DFT results

We ran r²SCAN+U on monoclinic LiNiO2 (lithium nickel oxide) (C2/m, monoclinic) and found that its weight fraction released as O2 in the first step is 8.2 %.
We ran r²SCAN on high-temperature V3O5 (C2/c, monoclinic) and found that its average volume per atom is 10.1 Å^3/atom. When V3O5 (C2/c) is measured, the volume is 10.17 Å³/atom (diffraction).
When FeTi2VO7 (Cc) is calculated with r²SCAN+U, the ρ_calc is 4.65 g/cm3 and the energy above the lowest-energy combination of other phases is 54 meV/atom.
We ran HSE06 on rhombohedral Ra2AcNbO6 (radium actinium niobium oxide) (R-3, rhombohedral) and found that its E_form is -2.99 eV/atom.
We ran r²SCAN+U on monoclinic Ca1 O5 Si1 V1 (Cc, monoclinic) and found that its calculated min. direct gap is 1.15 eV.
We ran PBE on hexagonal Y-Fe-Co compound Y2FeCo3 (P63/mmc, hexagonal) and found that its E_form is -0.15 eV/atom.
We ran PBE on tetragonal Li-Cu-Al compound Li12Cu5Al3 (P4/mmm, tetragonal) (non-spin-polarized) and found that its average volume per atom is 16.3 Å^3/atom.
When monoclinic As1 Ge1 Re1 (C2/m, monoclinic) is calculated with r²SCAN, the ρ_calc is 11.42 g/cm3, the E_coh is 4.80 eV/atom and the N(EF) is 0.16 per eV per atom.
When hexagonal BaThCl6 (barium thorium chloride) (P-6, hexagonal) is calculated with r²SCAN+rVV10, the average volume per atom is 28.3 Å^3/atom.
When trigonal Rb2HfF6 (rubidium hafnium fluoride) (P-3m1, trigonal) is calculated with r²SCAN, the ρ_calc is 4.99 g/cm3, the energy above the lowest-energy combination of other phases is -21 meV/atom and the E_coh is 5.16 eV/atom.
When orthorhombic NbCl4 (niobium chloride) (Immm, orthorhombic) is calculated with PBE, the magnetization M is 0.00 Bohr magnetons per atom.
We ran HSEsol on Si2P2S (Cc) and found that its calculated band-gap energy is 2.35 eV.